Simulation summary

Calculations on L12 FePd3 (Pm-3m) with GGA-PBE yield a cell parameter a of 3.888 Å, a density ρ of 10.60 g/cm³ and an avg. NN distance rNN of 2.749 Å. Experiment gives it a = 3.849 Å. With GGA-PBE, we obtain for ordered Ru2Ge0.5Si0.5 (P-6m2) a cell parameter a of 4.253 Å, a c-axis lattice parameter of 5.301 Å, a density ρ of 10.10 g/cm³ and an avg. NN distance rNN of 2.507 Å. Calculations on face-centered cubic gold with r2SCAN meta-GGA yield a cell parameter a of 4.127 Å, a density ρ of 18.61 g/cm³ and an avg. NN distance rNN of 2.918 Å. When it is measured, a = 4.07 Å (fcc, 298 K) and the density is 19.32 g/cm³ (fcc, 273 K). With r2SCAN+rVV10, we obtain for SnGeSb2Te5 (R3m) (-3.6% biaxial strain in the (0001) plane) a cell parameter a of 4.121 Å, a c-axis lattice parameter of 56.42 Å, a density ρ of 6.442 g/cm³, an avg. NN distance rNN of 2.937 Å, a smallest first-neighbour distance of tin of 2.914 Å and a distance from tin to the furthest atom in its first coordination sphere of 2.914 Å. As measured, unstrained SnGeSb2Te5 (trigonal, P-3m1) has a density of 6.46 g/cm³ (X-ray density). With GGA-PBEsol, we obtain for HfTiSnSiO8 (I-4m2) (P = 16 GPa) a cell parameter a of 6.353 Å, a c-axis lattice parameter of 6.310 Å, a density ρ of 6.535 g/cm³, an avg. NN distance rNN of 1.783 Å, a smallest first-neighbour distance of oxygen of 1.613 Å and a distance from oxygen to the furthest atom in its first coordination sphere of 1.889 Å. With GGA-PBE, we obtain for AuInO3 (C2/c) ((010) in-plane biaxial strain of -3%) a cell parameter a of 3.981 Å, a b-axis length of 11.07 Å, a c-axis lattice parameter of 6.479 Å, a density ρ of 8.774 g/cm³, a smallest first-neighbour distance of indium of 2.155 Å and a distance from indium to the furthest atom in its first coordination sphere of 2.344 Å. Calculations on CdAuSb (P4/nmm) (at 4 GPa) with DFT-LDA yield a cell parameter a of 4.964 Å, a c-axis lattice parameter of 5.524 Å, a density ρ of 10.52 g/cm³, an avg. NN distance rNN of 2.762 Å, a smallest first-neighbour distance of antimony of 2.762 Å and a distance from antimony to the furthest atom in its first coordination sphere of 2.927 Å. With GGA-PBEsol, we obtain for Sr5Bi3 (P63/mcm) (under uniaxial strain of +0.75% in the [1-100] direction) a cell parameter a of 9.692 Å, a c-axis lattice parameter of 7.393 Å, a density ρ of 5.908 g/cm³, an avg. NN distance rNN of 3.360 Å, a smallest first-neighbour distance of bismuth of 3.310 Å and a distance from bismuth to the furthest atom in its first coordination sphere of 4.262 Å. Measurements on unstrained Sr5Bi3 (Mn5Si3 type, P63/mcm) find a = 9.63, c = 7.63 Å (X-ray diffraction) and a density of 5.77 g/cm³ (X-ray diffraction). Calculations on AgSbF2Br2 (P4mm) ((001) in-plane biaxial strain of -0.5%) with PBE+D3(BJ) yield a cell parameter a of 3.858 Å, a c-axis lattice parameter of 8.552 Å, a density ρ of 5.577 g/cm³, an avg. NN distance rNN of 2.481 Å, a smallest first-neighbour distance of antimony of 2.172 Å and a distance from antimony to the furthest atom in its first coordination sphere of 2.172 Å. Calculations on LuAlHfO5 (Amm2) (P = 6 GPa) with r2SCAN meta-GGA yield a cell parameter a of 10.30 Å, a b-axis length of 3.807 Å, a c-axis lattice parameter of 10.23 Å, a density ρ of 7.620 g/cm³ and an avg. NN distance rNN of 1.958 Å. Calculations on ordered MgS0.5Se0.5 (P4/mmm) (under uniaxial strain of -0.75% in the [110] direction) with GGA-PBEsol yield a cell parameter a of 3.751 Å, a c-axis lattice parameter of 5.324 Å, a density ρ of 3.539 g/cm³, an avg. NN distance rNN of 2.640 Å, a smallest first-neighbour distance of selenium of 2.640 Å and a distance from selenium to the furthest atom in its first coordination sphere of 2.665 Å. With rev-vdW-DF2, we obtain for MgCuO2 (P4mm) a cell parameter a of 3.903 Å, a c-axis lattice parameter of 10.32 Å, a density ρ of 3.796 g/cm³, an avg. NN distance rNN of 1.962 Å, a smallest first-neighbour distance of oxygen of 1.954 Å and a distance from oxygen to the furthest atom in its first coordination sphere of 1.968 Å.